Computed values

HSE predicts that the (11-20) surface of MgPbO3 [R3c] (10.8 Å film) has a calculated smallest direct gap of 2.066 eV.

HSE06@PBE predicts that Sr3AlN3 [P63/m, No. 176] has a calculated smallest direct gap of 1.537 eV.

rSCAN gives tetragonal HfO2 (100) (10.7 Å slab) a calculated smallest direct gap of 4.323 eV. Experimentally, bulk HfO2 (phase not stated) has a smallest direct gap of 5.9 eV.

vdW-DF predicts that rocksalt MgSe [Fm-3m, No. 225] has a calculated smallest direct gap of 2.435 eV. When MgSe (zincblende, F-43m) is measured, the band gap is 4.0 eV.

GGA-PBE predicts that α-quartz SiO2 [P3221] has a calculated smallest direct gap of 6.206 eV. In the lab, SiO2 (P42/mnm) shows an optical gap of 8.75 eV (single crystal, 290 K, optical absorption threshold).

HSE06@PBE gives the (110) surface of tetragonal SiS2 [I-42d] (12.0 Å film) a calculated smallest direct gap of 3.626 eV.

HSE06@PBE gives LaSi2NbO8 (100) [I-4m2, No. 119] (6.9 Å slab) a calculated smallest direct gap of 4.657 eV.

GGA-PBE predicts that m-Li2ZrO3 (010) (13.6 Å slab) has a calculated smallest direct gap of 2.988 eV. In experiments on bulk Li2ZrO3 (C2/c), the smallest direct gap is 5.5 eV (powder, UV-vis diffuse reflectance).

PBE+D3(BJ) gives a sheet of HfPtSSe3 [Pm] (2 layers) a calculated smallest direct gap of 0.584 eV.

HSE06@PBE gives a two-dimensional crystal of PbSnO2 [P4mm, No. 99] (1-layer) a calculated smallest direct gap of 3.531 eV.

PBE0@PBE predicts that Zn2SSe [R3m, No. 160] has a calculated smallest direct gap of 3.334 eV.

HSE06@PBE predicts that α-GeSe has a calculated smallest direct gap of 1.361 eV. When GeSe (Pnma) is measured, the smallest direct gap is 1.15 eV (single crystal, room-temperature absorption).

PBE0@PBE predicts that HfSiO4 [F-43m, No. 216] has a calculated smallest direct gap of 7.148 eV.

rev-vdW-DF2 predicts that PbV2O6 [C2/m, No. 12] has a calculated smallest direct gap of 2.068 eV. Experiment gives PbV2O6 (Pnma) a band gap of 2.6 eV.

HSE06@PBE predicts that a two-dimensional crystal of MgPbO2 [P4mm, No. 99] (2L) has a calculated smallest direct gap of 2.606 eV.

HSE06@PBE predicts that GaAl2Sb2As [Imm2, No. 44] has a calculated smallest direct gap of 1.219 eV.

HSE gives beta-Si3N4 [P63/m] a calculated smallest direct gap of 6.008 eV. Measurements on Si3N4 (Fd-3m) find a band gap of 5.05 eV.

r2SCAN+D4 gives α-quartz-type BeF2 a calculated smallest direct gap of 9.557 eV.

DFT-LDA predicts that Mg3Zn2O5 [C2/m, No. 12] has a calculated smallest direct gap of 2.992 eV.

HSE06@PBE predicts that CaMg2Sb2 (0001) [P-3m1, No. 164] (22.4 Å slab) has a calculated smallest direct gap of 2.348 eV.

GGA-PBE gives SnGeSi (11-20) [P3m1, No. 156] (film thickness: 6.2 Å, termination: H) a calculated smallest direct gap of 1.563 eV.

PBE+D3 predicts that CaZn2As2 (11-20) [P-3m1, No. 164] (8.4 Å slab) has a calculated smallest direct gap of 0.898 eV.

GGA-PBEsol gives MgZn2Se3 (010) [Imm2, No. 44] (18.3 Å slab) a calculated smallest direct gap of 1.842 eV.

HSE06@PBE predicts that a two-dimensional crystal of WMoTe4 [Pmma, No. 51] (1-layer) has a calculated smallest direct gap of 1.618 eV.